DFT results

a learned potential, Reuss's bound at 300 K, on a structure that the potential relaxed and DFT didn't run on Co3Be2B (space group Cmmm) finished: bulk modulus in the Reuss approximation at 300 K computed with a machine-learned force field = 214.0 GPa
a learned potential, Reuss's bound at 300 K, on a structure that the potential relaxed and DFT didn't run on Sc2TiO5 (space group Cmc21) finished: bulk modulus in the Reuss approximation at 300 K computed with a machine-learned force field = 170.2 GPa
a learned potential, Reuss's bound at 300 K, on a structure that the potential relaxed and DFT didn't run on YAg4Al2 (space group I4/mmm) finished: bulk modulus in the Reuss approximation at 300 K computed with a machine-learned force field = 95.6 GPa
a learned potential, Reuss's bound at 300 K, on a structure that the potential relaxed and DFT didn't run on LaTi4S8 (space group R-3m) finished: bulk modulus in the Reuss approximation at 300 K computed with a machine-learned force field = 58.7 GPa
a learned potential, Reuss's bound at 300 K, on a structure that the potential relaxed and DFT didn't run on ScZrRu2 (space group Fm-3m) finished: bulk modulus in the Reuss approximation at 300 K computed with a machine-learned force field = 173.8 GPa
a learned potential, Reuss's bound at 300 K, on a structure that the potential relaxed and DFT didn't run on Cd2Mn3O8 (space group C2/m) finished: bulk modulus in the Reuss approximation at 300 K computed with a machine-learned force field = 152.7 GPa
a learned potential, Reuss's bound at 300 K, on a structure that the potential relaxed and DFT didn't run on Zr4AlN2 (space group Cmcm) finished: bulk modulus in the Reuss approximation at 300 K computed with a machine-learned force field = 167.1 GPa
a learned potential, Reuss's bound at 300 K, on a structure that the potential relaxed and DFT didn't run on FeCo4Ga (space group P3m1) finished: bulk modulus in the Reuss approximation at 300 K computed with a machine-learned force field = 176.8 GPa
a learned potential, Reuss's bound at 300 K, on a structure that the potential relaxed and DFT didn't run on orthorhombic CrVO4 (space group Cmcm) finished: bulk modulus in the Reuss approximation at 300 K computed with a machine-learned force field = 102.2 GPa; vs expt.: bulk modulus 63 GPa (orthorhombic CrVO4-type (phase III), 300 K, high-pressure powder XRD)
a learned potential, Reuss's bound at 300 K, on a structure that the potential relaxed and DFT didn't run on ZnTi4N3 (space group Cmcm) finished: bulk modulus in the Reuss approximation at 300 K computed with a machine-learned force field = 190.1 GPa
a learned potential, Reuss's bound at 300 K, on a structure that the potential relaxed and DFT didn't run on Na4NiO4 (space group P-1) finished: bulk modulus in the Reuss approximation at 300 K computed with a machine-learned force field = 51.4 GPa
a learned potential, Reuss's bound at 300 K, on a structure that the potential relaxed and DFT didn't run on half-Heusler LiZnAs finished: bulk modulus in the Reuss approximation at 300 K computed with a machine-learned force field = 58.8 GPa
a learned potential, Reuss's bound at 300 K, on a structure that the potential relaxed and DFT didn't run on Cu2AlBS4 (space group I-4) finished: bulk modulus in the Reuss approximation at 300 K computed with a machine-learned force field = 98.3 GPa
a learned potential, Reuss's bound at 300 K, on a structure that the potential relaxed and DFT didn't run on Al2SiO5 (space group Pnnm) finished: bulk modulus in the Reuss approximation at 300 K computed with a machine-learned force field = 154.3 GPa; vs expt.: bulk modulus 158 GPa (andalusite)
a learned potential, Reuss's bound at 300 K, on a structure that the potential relaxed and DFT didn't run on CaNi2Ge2 (space group I4/mmm) finished: bulk modulus in the Reuss approximation at 300 K computed with a machine-learned force field = 89.4 GPa
a learned potential, Reuss's bound at 300 K, on a structure that the potential relaxed and DFT didn't run on Ca2RhPtP2 (space group Pmc21) finished: bulk modulus in the Reuss approximation at 300 K computed with a machine-learned force field = 91.3 GPa